Computed values

r2SCAN+rVV10 gives RbLiMoO4 [Cc, No. 9] a D_calc of 3.35 g/cm3, a decomposition energy ΔEd (compound minus competing phases) of -2 meV atom⁻¹ and a cohesive energy Ec of 5.15 eV per atom. r²SCAN predicts that Ca3Bi2O [Cmcm, No. 63] has a magnetization M of 0.00 μB/atom. r2SCAN+rVV10, against HSE06's band edges gives the H interstitial (H_i) in MgHg4S5 [I-4m2, No. 119] an E_f(H_i⁺, EF = E_VBM) of 0.08 eV. r2SCAN+rVV10 gives CrSbSe4 [C2/m, No. 12] an interlayer sliding barrier of 1.56 meV/Å² and an energy barrier for interlayer sliding at the more resistant gap if two exist of 1.56 meV/Å². PBEsol gives SrGaSn [P63/mmc] a bulk modulus K of 42 GPa. band alignment in G0W0 (on r2SCAN's bands) gives Nd(HCO2)3 (11-20) [R3m, No. 160] (remark: 4f levels left out) a G0W0 ionization potential of the most stable surface of 8.85 eV and an EA (G0W0, most stable surface) of 1.08 eV. r²SCAN gives NiRh2InB [P4/mmm, No. 123] a cell volume per atom of 13.1 Å3/atom. HSE06 predicts that Be2PH [Pm, No. 6] has a cell volume per atom of 11.0 Å3/atom. r2SCAN+rVV10 gives In3AlP4 [I-42m, No. 121] a heat of formation of -0.45 eV per atom. HSE06, of the electrons alone, at long wavelengths predicts that Cd(IO3)F [P212121, No. 19] has a birefringence of 0.057 and a real part of the refractive index of 1.827. the study of adsorption in HSE06 (starting from r2SCAN's structures) predicts that Nb4AlC2 (1 3 0) [Cmcm, No. 63] has a H adsorption energy (HSE06) of -1.41 eV, a Cl adsorption energy (HSE06) of -2.70 eV and a HSE06 adsorption energy of H relative to that of Cl of 1.29 eV. r2SCAN+rVV10 predicts that HoMoB4 [Pbam, No. 55] has a cell volume per atom of 10.4 Å3/atom. r²SCAN gives RuIr8As23 [Pm] a bulk modulus K of 143 GPa. r²SCAN predicts that La2ZnO4 [Cmce] has a shear modulus of 63 GPa and a modulus of elasticity of 163 GPa. HSE06 predicts that Ca2PtO4 [Cmmm] has a theoretical electronic band gap of 3.14 eV. G0W0 with spin-orbit coupling gives PbIBr2 [C2/m, No. 12] a theoretical electronic band gap of 3.15 eV. r2SCAN+U+rVV10 gives Li3Ni5O10 (0 1 -1) [P1, No. 1] a surface energy γ of 0.83 J/m^2. HSE06 gives BaSrBiSbO6 [R3, No. 146] a theoretical min. direct gap of 3.99 eV and a bandgap calculated with spin–orbit coupling (SOC) of 2.82 eV. the study of a defect in HSE06 (with r2SCAN's lattice and size correction) gives interstitial F in Ag6SiO4(SO4) [I41/amd] a defect acceptor ionization energy EA − EV calculated with HSE06 of 0.11 eV and a distance of the deepest charge transition level from the closer band edge, calculated with HSE06 of 0.11 eV. r²SCAN predicts that the (310) surface of Ca3Os4Ge4 [I-43m] has a surface energy γ of 1.57 J/m^2. r²SCAN predicts that Rb24Pb7BiF48 [P1, No. 1] has a heat of formation of -2.72 eV per atom. r²SCAN predicts that Hf4InN2 (1 3 0) [Cmcm, No. 63] has a surface energy γ of 1.50 J/m^2. r2SCAN+rVV10 predicts that Sn2O(CN2) [Pccn] has a D_calc of 4.96 g/cm3, a decomposition energy ΔEd (compound minus competing phases) of 65 meV atom⁻¹ and a cohesive energy Ec of 4.95 eV per atom. r2SCAN+U predicts that double perovskite Ca2NiWO6 (1 1 1) has a surface energy γ of 1.23 J/m^2. r²SCAN gives Lu3Ni8Al [P63/mmc] a magnetization M of 0.00 μB/atom. HSE06 gives Cu3ScSe3 [R-3, No. 148] a theoretical min. direct gap of 1.83 eV and a bandgap calculated with spin–orbit coupling (SOC) of 1.56 eV. r²SCAN gives Cr4Ni15Ga [P4/mmm] a magnetization M of 0.39 μB/atom. r²SCAN predicts that Ta2VB4 [Immm] (remark: the magnetic order is undecided) has a largest atom-resolved magnetic moment of 0.07 μ_B, a saturation magnetization of 0.01 T, a magnitude of the spin polarization at the Fermi level of 2 % and an E(lowest non-FM order) − E(FM) of 0.0 meV per magnetic atom. HSE06+D3 predicts that CdSn7(SCN)8F8 [Cm] has a heat of formation of -0.56 eV per atom. HSE06 gives CaTaO2N [Pmc21, No. 26] a theoretical electronic band gap of 2.62 eV. In experiments on CaTaO2N (alloy, Pnma), the band gap is 2.6 eV. r²SCAN predicts that WIr4 [R-3m, No. 166] has a heat of formation of -0.04 eV per atom. r²SCAN predicts that HfPdGa2 (1 0 3) [Pnma, No. 62] has a workfunction of 4.22 eV.